Computed values

SnHf<sub>2</sub>SiO<sub>8</sub> (space group Pmm2); DFT-r2SCAN (remark: doubtful: it includes the strain energy of another functional's geometry); formation energy -2.86 eV/atom
alpha-V2O5 (space group Pmmn), sheet, 1 layer; DFT (LDA) (remark: doubtful: it includes the strain energy of another functional's geometry); formation energy -2.43 eV/atom
Co<sub>4</sub>Mo<sub>3</sub>VSi<sub>4</sub> (space group P-43m); AM05 (remark: doubtful: it includes the strain energy of another functional's geometry); formation energy -0.34 eV/atom
hexagonal TiBaO<sub>3</sub>; DFT-r2SCAN; formation energy -3.40 eV/atom [measured: TiBaO3 (P4mm): formation enthalpy = -1659.8 kJ/mol, or -3.4405 eV/atom (298 K)]
K5NaAu2O2 (space group I4/mmm); MACE-MPA-0 (machine-learned potential); formation energy -0.82 eV/atom
PbSnSe2 (space group R-3m); optB88-vdW; formation energy -0.55 eV/atom
Ru2N (space group R-3m); PET-OMat-S (machine-learned potential); formation energy 0.49 eV/atom
ZnCdMgO<sub>3</sub> (space group Imm2); DFT-PBEsol; formation energy -1.69 eV/atom
MoWNbS<sub>6</sub> (space group Cm); DFT (LDA) (remark: doubtful: it includes the strain energy of another functional's geometry); formation energy -1.10 eV/atom
Ge<sub>7</sub>Si<sub>5</sub> (space group Cm); DFT (LDA) (remark: doubtful: it includes the strain energy of another functional's geometry); formation energy 0.03 eV/atom
ReWS<sub>4</sub> (space group Cm); DFT-PBEsol (remark: doubtful: it includes the strain energy of another functional's geometry); formation energy -0.72 eV/atom
RuNiGe2 (space group Pmc21); DFT-PBEsol; formation energy -0.33 eV/atom
2H-WSSe, freestanding sheet, thickness 1 layer; DFT (LDA); formation energy -0.78 eV/atom
CdGeFe<sub>4</sub>O<sub>8</sub> (space group F-43m); DFT (LDA); formation energy -1.36 eV/atom
MgCdSe2 (space group R3m); MACE-MPA-0+D3(BJ) (machine-learned potential); formation energy -0.91 eV/atom
SnCeSr<sub>2</sub>O<sub>6</sub> (space group P4/mmm); MACE-MPA-0 (machine-learned potential); formation energy -2.77 eV/atom
Zn<sub>2</sub>MgSe<sub>3</sub> (space group P3m1); DFT-r2SCAN; formation energy -1.04 eV/atom
Bi<sub>2</sub>HgSr<sub>2</sub> (space group Ibam); DFT-PBE (remark: doubtful: it includes the strain energy of another functional's geometry); formation energy -0.65 eV/atom
NiMg<sub>3</sub>C<sub>4</sub> (space group Immm); SevenNet-0 (machine-learned potential) (remark: doubtful: it relaxed to a cell whose proportions differ from the given one's by over 8%); formation energy 0.08 eV/atom
TiHgN<sub>2</sub> (space group P3m1); AM05; formation energy -0.52 eV/atom
TiNi2Al (space group Fm-3m); DFT (LDA) (remark: doubtful: it includes the strain energy of another functional's geometry); formation energy -0.64 eV/atom
InScGa<sub>2</sub>N<sub>4</sub> (space group Pmmm); RPBE (remark: doubtful: it includes the strain energy of another functional's geometry); formation energy -0.15 eV/atom
2H-TaS<sub>2</sub>; PBE+D3(BJ); formation energy -1.18 eV/atom [measured: formation enthalpy = -354 kJ/mol (powder, Kubaschewski's thermochemical tables)]
Al<sub>4</sub>GaAs<sub>5</sub> (space group Cm); DFT-r2SCAN; formation energy -0.60 eV/atom
SnGe<sub>2</sub>SeTe<sub>2</sub> (space group P3m1); PW91 (remark: doubtful: it includes the strain energy of another functional's geometry); formation energy -0.20 eV/atom
YBr (space group P-3m1), sheet, 1 layer; r2SCAN+D3(BJ); formation energy -1.45 eV/atom
GaScS<sub>3</sub> (space group P3m1); DFT-PBE (remark: doubtful: it includes the strain energy of another functional's geometry); formation energy -1.26 eV/atom
Pb3Si5 (space group R3m); MACE-MPA-0 (machine-learned potential); formation energy 0.36 eV/atom
As<sub>2</sub>S<sub>2</sub>Se (space group I4<sub>1</sub>md); r2SCAN+D3(BJ); formation energy -0.04 eV/atom
Li<sub>4</sub>AsP<sub>3</sub>Se<sub>8</sub> (space group Cm); DFT-PBEsol; formation energy -0.52 eV/atom
Ga<sub>4</sub>Mo<sub>3</sub>Ti<sub>3</sub> (space group Amm2); PW91 (remark: doubtful: it includes the strain energy of another functional's geometry); formation energy -0.27 eV/atom
NaSi<sub>2</sub>N<sub>3</sub> (space group Cmc2<sub>1</sub>); DFT-PBE; formation energy -1.03 eV/atom